Computed values

| Crystal | Symmetry | Case | Theory | V/N [Å3/atom] | lab value |
|---|---|---|---|---|---|
| Ni2LaP2 | I4/mmm | -1% uniaxial deformation along [110] | GGA-PBE | 15.5 | unstrained Ni2LaP2 (I4/mmm): volume 15.47 Å³/atom (diffraction) |
| Os5Mn2B4 | Pbam | - | GGA-PBE | 11.4 | - |